First-principles data

formula  space group  system  theory  remark  result  observed
AgNO3  #167  -  DFT-PBE  -  density of states within about 0.2 eV of the Fermi level 1.110 states/eV per atom  -
ruthenium silicide (Ru3Si)  #225  on the lattice of Fe3Si  DFT-PBEsol  -  mean Fermi velocity 2.642 10⁵ m/s; Drude plasma energy (mean over directions) 5.463 eV; resistivity times mean free path, ρλ (mean over directions) 5.476 10⁻¹⁶ Ω m²  -
ordered Ba0.5Sr0.5TiO3  #123  -  DFT-r2SCAN  -  mean electron effective mass 0.59 electron masses  -
PbMgSeTe  #160  -  MACE-MPA-0 (machine-learned potential)  -  volume 28.3 Å³ per atom  -
magnesium osmium oxide (MgOsO3)  #148  -  rev-vdW-DF2  -  density of states within about 0.2 eV of the Fermi level 0.643 states/eV per atom  -
ordered Hf0.25Zr0.25Ti0.5O2  #21  +0.8% uniaxial strain along [001]  DFT-PBE  doubtful  mean electron effective mass 0.74 electron masses  -
lithium palladium gallium fluoride (LiPdGaF6)  #163  +1% biaxial strain in the (0001) plane  DFT-r2SCAN  -  volume 11.4 Å³ per atom  -
MoSeS  #164  +1.6% biaxial strain in the (0001) plane, other dimensions held  HSE06@PBE  -  calculated band gap 0.75 eV  MoSeS (P3m1): optical gap 1.78 eV (film, 1 layer, 0 K, photoluminescence of the neutral exciton)
CdPbBi2  P-4m2  on the lattice of CdGeBi2  DFT-PBEsol  -  density of states within about 0.2 eV of the Fermi level 0.553 states/eV per atom  -
hafnium tantalum niobium nitride (HfTa2Nb4N7)  #8  -  vdW-DF-C09  -  density of states within about 0.4 eV of the Fermi level 0.363 states/eV per atom  -
ordered Ga0.5Al0.25In0.25Sb  #25  +3% uniaxial strain along [010]  PET-OMat-S (machine-learned potential)  -  volume 32.1 Å³ per atom  -
TaNbCN  #25  -  PET-OMat-S (machine-learned potential)  -  volume 11.3 Å³ per atom  -
ordered Si0.5Ge0.5  #45  +3.6% biaxial strain in the (001) plane  GFN1-xTB (tight binding)  -  volume 22.5 Å³ per atom  -
ordered GeS0.2Te0.8  #8  -  HSE06@PBE  -  calculated band gap 0.76 eV  -
tetragonal PbTiO3  P4mm  +1.5% uniaxial strain along [110]  DFT-PBEsol  -  lattice constant a 3.907 Å; density 8.029 g/cm³; mean distance to the nearest neighbour 2.008 Å; shortest distance from Ti to its first shell of neighbours 1.783 Å; longest distance from Ti to its first shell of neighbours 1.977 Å  unstrained PbTiO3 (tetragonal, P4mm): density 7.95 g/cm³ (single crystal, 293 K); unstrained PbTiO3 (P4mm): a = 3.901, c = 4.15 Å (300 K, synchrotron powder XRD)
cobalt chloride (CoCl2)  #12  -  rVV10  -  largest spin moment on one atom 2.475 μB  CoCl2 (R-3m): ordered moment 3.15 μB (for Co, 4.2 K)
magnesium manganese oxide (Mg3Mn4O7)  #71  -3.6% biaxial strain in the (100) plane  DFT-PBEsol  -  longest distance from Mg to its first shell of neighbours 2.169 Å; strain normal to the (100) plane 2.674 %  -
Ta4NbMo3C4  Pm  -  DFT-PBEsol  -  density of states within about 0.4 eV of the Fermi level 0.390 states/eV per atom  -
Fe-Co-Al compound FeCoAl2  #225  -  DFT-r2SCAN  -  volume 11.4 Å³ per atom  -
IrCo2Ni  P21/m  -  PET-OMat-S (machine-learned potential)  -  bulk modulus 202 GPa  -
MoReSe4  Cm  on the lattice of MoReTe4  PBE+D3(BJ)  -  mean distance to the nearest neighbour 2.541 Å; mean distance from the Se site to its 3 nearest neighbours 2.560 Å  -
A15 Cr3Pt  -  started as Pm-3n  DFT-PBEsol  -  volume 12.3 Å³ per atom  volume 13.03 Å³/atom (diffraction)
sodium antimonide (NaSb)  #14  +1.5% uniaxial strain along [100]  DFT-PBE  -  lattice constant a 6.899 Å; lattice constant b 6.388 Å; lattice constant c 12.56 Å; density 3.937 g/cm³; mean distance to the nearest neighbour 3.080 Å; shortest distance from Sb to its first shell of neighbours 2.894 Å  NaSb (P21/c): a = 6.8, b = 6.34, c = 12.48 Å (experimental cell quoted from Crystal Structures 1, on the paper's own axes); unstrained NaSb (P21/c): density 4.03 g/cm³ (X-ray)
Ti4N4SO  #8  -  PET-OMat-S (machine-learned potential)  -  volume 17.0 Å³ per atom  -
nickel chloride (NiCl2)  -  atomically thin sheet, +1.2% biaxial strain in its plane  DFT-r2SCAN  -  lowest optical phonon at the zone centre (negative if imaginary) 168.2 cm⁻¹  -
Re-Pd compound RePd9  #187  on the lattice of ReRu9  DFT (LDA)  -  calculated band gap 0.00 eV  -
TiTa8AlC6  P-6m2  -3% uniaxial strain along [11-20]  DFT-PBE  -  lattice constant c 24.86 Å; density 12.84 g/cm³; longest distance from Ti to its first shell of neighbours 3.127 Å; mean transverse strain 0.789 %  -
Pb7SnS4Se4  #65  -  DFT-r2SCAN  doubtful: it includes the strain energy of another functional's geometry  formation energy -0.65 eV per atom  -
α-CsPbBr3  -  +1.5% biaxial strain in the (111) plane  LDA (VWN)  -  calculated band gap 1.35 eV  -
MoN  P63mc  -  revPBE  -  formation energy -0.22 eV per atom  MoN (phase not stated): formation enthalpy -70 kJ/mol
Fe-Co-Pd compound Fe2CoPd  #123  -  DFT-r2SCAN  -  density of states within about 0.2 eV of the Fermi level 0.398 states/eV per atom; mean Fermi velocity 5.212 10⁵ m/s; spin polarisation near the Fermi level -40.94 %; largest spin moment on one atom 3.178 μB  -
ordered Ba0.5Sr0.5RuO3  #44  at 5 GPa  rev-vdW-DF2  -  density of states within about 0.2 eV of the Fermi level 0.529 states/eV per atom; spin polarisation near the Fermi level -3.74 %; largest spin moment on one atom 1.106 μB  -